Computed values

LAK predicts that tin dioxide (Fddd, no. 70) has an average volume per atom of 13.9 Å^3/atom. Experiment gives SnO2 (P42/mnm) a volume of 11.92 Å³/atom (diffraction).
r2SCAN gives LaPd2Ga3 (P6/mmm, no. 191) an average volume per atom of 18.3 Å^3/atom. When it is measured, the volume is 18.29 Å³/atom (diffraction).
HSE06 predicts that TaRu2In (Fm-3m, no. 225) (fixed TaRu2Al cell) (remark: doubtful) has a calculated band-gap energy of 0.23 eV.
WC gives Na3TeF (Pm-3m, no. 221) (under an applied pressure of 6 GPa) a calculated minimum direct energy gap of 3.098 eV.
AM05 predicts that MgAu2AgAl2 (P-3m1) has a DOS near EF (about ±0.2 eV) of 0.230 states/eV per atom.
r2SCAN gives ZrTiSi (Ima2) a DOS near EF (about ±0.2 eV) of 0.470 states/eV per atom, a direction-averaged Drude plasma frequency of 3.075 eV and a product of resistivity and electron mean free path, averaged over directions of 20.32 10⁻¹⁶ Ω m².
PBEsol predicts that In2TeMoO8 (Cmmm) (remark: doubtful) has a frequency of the lowest Γ-point optical mode (negative values denote imaginary frequencies) of -370.1 1/cm.
optPBE-vdW predicts that Ga3PAsSb (Cm) has a heat of formation of -0.28 eV per atom.
r2SCAN predicts that ScIrGa2 (Cmcm, no. 63) (+1.5% axial strain in the [010] direction) has a lattice parameter a of 4.192 Å, a b-axis length of 9.782 Å, a c lattice constant of 6.547 Å, a ρ_calc of 9.318 g/cm^3, an average distance from each atom to its closest neighbor of 2.602 Å and a smallest first-neighbour distance of gallium of 2.538 Å.
PBEsol predicts that ScHfZnGa (P4mm, no. 99) has an average volume per atom of 17.6 Å^3/atom.
PBEsol gives CdIn2GeO6 (R-3, no. 148) a Debye temperature ΘD from the average sound velocity of 435.8 K.
PBEsol predicts that K2CoF2Br2 (C2/m, no. 12) has an average volume per atom of 22.0 Å^3/atom.
PBEsol predicts that L10 TaIr has a resistivity ρ at 300 K of 14.1 μΩ·cm.
PBEsol gives iron (Fm-3m, no. 225) (under an applied pressure of 2.5 GPa) (remark: doubtful) an average volume per atom of 9.8 Å^3/atom. Measurements on Fe (Fm-3m) at ambient pressure find a volume of 11.58 Å³/atom (diffraction).
r2SCAN gives Ba3PtO4 (I4/mmm) a frequency of the lowest Γ-point optical mode (negative values denote imaginary frequencies) of 22.55 1/cm.
PBEsol+DMFT gives Ta2TiGeSi5 (C2, no. 5) a long-time d-shell moment in the paramagnet (maximum over sites) of 0.063 Bohr magnetons, a largest instantaneous d-shell magnetic moment of 1.629 Bohr magnetons and a QP mass enhancement of 1.035.
PBEsol gives Lu7InO12 (Pm, no. 6) a frequency of the lowest Γ-point optical mode (negative values denote imaginary frequencies) of -39.96 1/cm, an ε∞ (isotropic average) of 5.140 and an orientationally averaged refractive index in the long-wavelength limit of 2.267.
PET-MAD-S 1.6 (machine-learned potential) predicts that Rb2PbCd2S4 (C2/m, no. 12) has an average volume per atom of 28.7 Å^3/atom.
MACE-MPA-0 (machine-learned potential) predicts that zinc silicon nitride (R3m, no. 160) (remark: without LO-TO splitting) has a maximum zone-center phonon frequency (no LO-TO splitting) of 967 1/cm.
r2SCAN gives La3Bi2S (Immm) a heat of formation of -1.62 eV per atom.
optB88-vdW predicts that Nb3CuAu2Zn6 (Cmmm) has a heat of formation of -0.20 eV per atom.
PBEsol gives Zr2NiSn (P21/m) a DOS near EF (about ±0.2 eV) of 0.996 states/eV per atom, a GH of 43.87 GPa, an aggregate Young's modulus Y (VRH) of 117.8 GPa, an isotropic Poisson ratio (VRH) of 0.342, a longitudinal wave velocity of the polycrystalline aggregate of 4.884 km s⁻¹ and a transverse acoustic velocity vT in polycrystalline form of 2.392 km s⁻¹.
B3PW91 gives Rb2TeS2 (Cmc21) (+1% biaxial strain in the (001) plane) a calculated band-gap energy of 2.35 eV.
PBEsol predicts that CaCdPH (P63mc, no. 186) has a bulk modulus B0 of 56 GPa.
r2SCAN gives Na2SrPbCl6 (R3, no. 146) (applied [11-20]–[1-100] shear of +2.25%) a frequency of the lowest Γ-point optical mode (negative values denote imaginary frequencies) of 62.53 1/cm, an ε∞ (isotropic average) of 2.853 and an orientationally averaged refractive index in the long-wavelength limit of 1.689.
SCAN predicts that Pd2B (Pnnm) (-3.6% biaxial strain in the (100) plane, other dimensions held) has a calculated band-gap energy of 0.00 eV.
PBEsol predicts that PbSiO4 (P-421m) has an average volume per atom of 10.7 Å^3/atom.
r2SCAN gives strontium indate (P21, no. 4) a heat of formation of -2.08 eV per atom.
PBEsol gives InSi (Cmcm, no. 63) a DOS near EF (about ±0.4 eV) of 0.422 states/eV per atom and a maximum phonon frequency at Γ (simulation cell) of 394.3 1/cm.
PBEsol gives Ta4ZrNbW2Co4 (Amm2, no. 38) ((001)-plane biaxial strain: -0.75%) a DOS near EF (about ±0.4 eV) of 0.935 states/eV per atom, an energy relative to the unstrained structure of 1.671 meV per atom and an avg. in-plane stress (+ = tension) of -2.329 GPa.
PBEsol gives KLiHgF6 (P312) a frequency of the lowest Γ-point optical mode (negative values denote imaginary frequencies) of -94.49 1/cm.
PBEsol gives SrMgCd2Zn2 (P-3m1) a heat of formation of -0.20 eV per atom.